Simulation summary

Formula	Space group	Case	lab value	Theory	Remark	Result
IInO6Ra	P312	lattice fixed to that of RaAlO6I	-	HSEsol	-	calculated energy band gap 4.55 eV
MgSe3Te2Zn4	Cm	(001) biaxial strain, ε = +1%	-	HSE12s	-	calculated energy band gap 2.31 eV
NiNb	P21/m	-	NiNb (amorphous): Young's modulus = 132 GPa (298 K)	DFT (PBEsol)	-	mean density of states in a window of roughly ±0.2 eV centred on E_F 1.085 states/eV per atom; mean Fermi speed 2.981 10⁵ m/s; modulus of rigidity (Hill average) 70.11 GPa; VRH Young's modulus 189.2 GPa; Poisson's ratio (Voigt–Reuss–Hill average) 0.349; longitudinal acoustic velocity (polycrystalline average) 5.770 km/s
Ga3K3S3SeTe2	P31m	-	-	DFT (r2SCAN)	doubtful: it includes the strain energy of another functional's geometry	formation energy from the elements -0.19 eV atom⁻¹
As2BaMg2O8	R-3	-	-	optB86b-vdW	doubtful: it includes the strain energy of another functional's geometry	formation energy from the elements -2.31 eV atom⁻¹
CrGeS2	R-3m	-	-	MACE-MPA-0 (machine-learned potential)	not the ground state	min. optical phonon freq. at Γ (imag. as negative) 33.75 cm⁻¹
AlGa2InSe3Te	Cm	-	-	HSE06+D3(BJ)	-	V/N 26.2 A^3/atom
ordered Hf0.5Ti0.5Te2	P2/m	under an applied pressure of 6 GPa	-	r²SCAN+D3(BJ)	-	V/N 25.2 A^3/atom
Ge2Mg2P3Sb	C2	-	-	DFT (PBEsol)	-	min. optical phonon freq. at Γ (imag. as negative) 72.50 cm⁻¹
CaS2Sc	P4/mmm	-	-	TM	-	formation energy from the elements -2.06 eV atom⁻¹
Co2Ru3W	P-6m2	-	-	AM05	-	net magnetization 0.37 Bohr magnetons per atom
GeLi2S2Se2Sn	Fmm2	-	-	DFT (r2SCAN)	-	calculated direct gap E_g,dir 1.702 eV
FePd2RuTi8	I4/mmm	-	-	MACE-MPA-0 (machine-learned potential)	-	compression modulus 166 GPa
AlAs2Ga2InN2	Pm	under an applied pressure of 2 GPa	-	HISS	-	V/N 16.7 A^3/atom
β-AuTi3	-	-	-	PBEsol+DMFT	-	max. long-lived d moment (PM state) 0.197 Bohr magnetons; largest instantaneous d-shell moment m_inst 1.665 Bohr magnetons; quasiparticle mass enhancement 1/Z 1.225
BaCO3	Imm2	-	-	B3PW91	-	calculated direct gap E_g,dir 6.416 eV
ClScSe	F-43m	-	-	GW (G0W0@PBE)	-	calculated direct gap E_g,dir 2.646 eV; median energy of optical transitions 5.235 eV
Ta2PdAuAl2	C2/m	-	-	mBEEF	-	formation energy from the elements -0.46 eV atom⁻¹
C3Mo2W	Cm	-	-	DFT (r2SCAN)	-	resistivity ρ at 300 K 9.8 μΩ cm
CaIO6Tl	P312	-	-	DFT (r2SCAN)	-	static dielectric constant κ 11.5
Mg3Sc4Ta	P4/mmm	-	-	DFT (PBEsol)	-	min. optical phonon freq. at Γ (imag. as negative) 60.29 cm⁻¹
CaAl2O4 (monocalcium aluminate)	P21/m	under uniaxial strain of -2.4% in the [100] direction	-	DFT (r2SCAN)	-	longest O bond length in the first coordination shell 1.964 Å; average Poisson strain 0.417 %
CsO (cesium peroxide)	Immm	-	a = 4.322 Å (experimental cell quoted beside DFT, on the paper's own axes), density = 4.74 g/cm³ (powder, X-ray density)	DFT (PBEsol)	-	a-axis length 4.289 Å; b lattice parameter 6.359 Å; c-axis length 7.446 Å; mass density 4.870 g/cm^3; ⟨d_NN⟩ 2.205 Å
ScPS4 (scandium thiophosphate)	P-1	-	-	DD-PBE0	-	calculated energy band gap 2.95 eV